Computed values

## chalcopyrite AgInTe2(110), 7.0 Å film
DFT-r2SCAN results
ionization energy: 5.47 eV

## diamond cubic Si(110) (Fd-3m, cubic), 9.6 Å film, hydrogen-capped
DFT-PBEsol results
E_vac − E_CBM: 3.74 eV

## BN (P-6m2), sheet, 2 layers
r2SCAN+rVV10 results
energy of cleavage: 0.40 J/m^2

## In6Se5S (Cm, monoclinic), 2D slab, 2 layers
PBE+D3(BJ) results
remark: doubtful
E_vac − E_CBM: 4.67 eV

## Ga2AlN3 (Cmc21, orthorhombic), neutral antisite aluminum on the gallium sublattice (site 2 of 2), 24-atom cell
HSE06@PBE results
calculated largest E_g near the Fermi energy: 4.087 eV
calculated HOMO-LUMO gap: 4.087 eV
experiment: Ga2AlN3 (alloy, P63mc): band gap 4.09 eV (film, photoluminescence peak)

## In6Al (C2/m)
DFT-r2SCAN results
remark: doubtful: it relaxed to a cell whose proportions differ from the given one's by over 8%
V/N: 25.4 A^3/atom

## beta-SbO2 (C2/c), (001) surface, 11.7 Å film
DFT-PBE results
remark: doubtful: it includes the strain energy of another functional's geometry
γ_surf: 1.28 J/m^2

## HfZrN2 (P4/mmm, tetragonal), tantalum-for-zirconium substitution, under -0.8% of biaxial strain in the (001) plane, 1 in 8
PET-OMat-S (machine-learned potential) results
energy of substitution: 1.62 eV

## Pb2SnTiO6 (R3m)
DFT-r2SCAN results
calculated largest E_g near the Fermi energy: 2.977 eV
calculated HOMO-LUMO gap: 2.977 eV

## GeSi3O8 (Cmmm), N substituting for O (site 1 of 3), 1 in 16
DFT-PBEsol results
net magnetic moment of the simulation cell (spin only): 1 Bohr magnetons
largest on-site spin moment: 0.544 Bohr magnetons

## Mg8SiGe3 (Pm-3m, cubic)
DFT-PBE results
calculated density: 2.791 g/cm3
average nearest-neighbor distance ⟨d_NN⟩: 2.766 Å
unit-cell parameter a: 6.399 Å
average distance between Si and its 8 nearest neighbours: 2.764 Å
average distance between Ge and its 8 nearest neighbours: 2.773 Å

## MgCd5S6 (P31m, trigonal)
r2SCAN+rVV10 results
remark: doubtful: it includes the strain energy of another functional's geometry
alloy formation enthalpy from the P63mc parent compounds CdS and MgS: 0.729 meV/atom